Simulation summary

Crystal & Space group & Method & Result & measured \\
\hline
Ba2YCu4O8 & Cmmm & PBE0 & mean atomic volume 13.6 Å³/atom & volume = 13.49 Å³/atom (295 K, diffraction) \\
B2 Bi4 O9 & P2₁/c & revPBE & unit cell dimension a 11.432 angstrom; b-axis length 6.811 angstrom; lattice parameter c 11.391 angstrom; β 90.16 deg & - \\
rhombohedral CrBr₃ & - & r2SCAN0 & net magnetic moment μ 0.75 Bohr magnetons per atom & saturation moment per atom = 0.75 μB (BiI3 type, saturation magnetization, easy axis c) \\
Ba2 Gd1 In1 Se5 & Cmc2₁ & PBEsol & ΔHf -1.65 eV atom⁻¹ & - \\